First-principles data

Crystal	Symmetry	Theory	Theoretical band-gap energy [eV]	measured
triclinic WO3	P-1	hybrid DFT (HSE06)	2.99	band gap 2.6 eV (δ (triclinic), before transition to ε phase near -40 C)
HfPt5Zn2	I4/mmm	DFT (r2SCAN)	0.00	-
huebnerite MnWO4	-	hybrid DFT (HSE06)	3.53	-
BaRu2Ge2	I4/mmm	r²SCANh	0.00	-
Ni5Zn6Ga2	I-43m	DFT (r2SCAN)	0.00	-
ordered RhCd0.125Zn0.875Sb	Fm-3m	r²SCAN+rVV10	0.00	-
SrPu2O4	Pnma	hybrid DFT (HSE06)	1.91	-
MgGa2Te4	R-3m	HSE06+D3	0.78	-
ordered In0.8Ga0.2As	I-4	hybrid DFT (HSE06)	0.50	In0.8Ga0.2As (alloy, F-43m): band gap 0.51 eV (film, 300 K, direct; epitaxial single crystal on (100) GaAs, n = 1e17-1e18 cm-3, electroreflectance)
Ca7Y8Mn8GeNb8O48	P1	DFT (r2SCAN)	1.75	-
Zr4Te8F	P3m1	DFT (r2SCAN)	0.00	-
TlGa3As4	I-42m	hybrid DFT (HSE06)	0.60	-
Cs3Al2SbTe3	C2	HSE06+D3	2.14	-
Sc3TiC2	R-3m	DFT (r2SCAN)	0.00	-
Zr3SnO8	Cmm2	DFT (r2SCAN)	4.51	-
Ba3Sr2Sn4O13	Cmcm	r²SCAN+rVV10	2.50	-
KAgBeSiS4	I-4	DFT (r2SCAN)	2.92	-
AcCuSe2	P21/c	hybrid DFT (HSE06)	1.77	-
LiCuO2	I41/amd	r²SCAN+U	1.00	-
BeGa2SnAs4	I-4	hybrid DFT (HSE06)	1.28	-
PdF2	P21/c	hybrid DFT (HSE06)	2.89	-
Tl3CaCdTa3O14	R-3m	r²SCAN+rVV10	1.36	-
ordered CoGe0.3Si0.7	Pmc21	DFT (r2SCAN)	0.00	-
GeTe	P63mc	r²SCAN+rVV10	0.83	GeTe (distorted rock salt, R3m): band gap 0.6 eV